crystal  space group  system  lab value  functional  remark  result
GeSiN2O  Cc, monoclinic  -2% strain applied along the [010] axis  -  PBEsol  -  cell length a 9.186 Å; length of lattice vector b 5.532 Å; lattice constant c 4.995 Å; calculated density 3.787 g/cm3; ⟨dNN⟩ 1.698 Å; min. Ge–1NN distance 1.766 Å
ordered In0.5Al0.5Sb  P-4m2, tetragonal  +2.4% strain applied along the [001] axis  -  r2SCAN  -  V/N 32.5 Å3/atom
PbCdSe2  R-3m  -  -  PBE  without LO-TO splitting  top zone-centre optical mode 145 cm⁻¹
PtPbSeTe  P4/mmm, tetragonal  -  -  PBEsol  -  formation enthalpy -0.07 eV per atom
Al6MoO12  R-3, rhombohedral  -  -  PBEsol  -  C33 359.3 GPa; C44 143.5 GPa; Poisson's ratio from the Hill-averaged bulk and shear moduli 0.279; aggregate compressional wave velocity VP 9.428 km s⁻¹; polycrystalline transverse sound velocity 5.222 km s⁻¹; Debye temperature ΘD from the average sound velocity 830.8 K
BAs  P6_3/mmc, hexagonal  +4.5% strain applied along the [11-20] axis  unstrained BAs (F-43m): volume = 13.63 Å³/atom (diffraction)  r2SCAN+rVV10  -  V/N 19.0 Å3/atom
LiPt2Ge  Fm-3m, cubic  -  -  PBEsol  -  calculated density 14.27 g/cm3; ⟨dNN⟩ 2.609 Å; cell length a 6.024 Å; Pt-site bond length averaged over the 8 nearest neighbours 2.609 Å
CdI2-type NiTe2  -  ε_biax = +2% in the (0001) plane  -  LDA  -  lowest zone-centre optic mode frequency (negative when imaginary) 79.66 cm⁻¹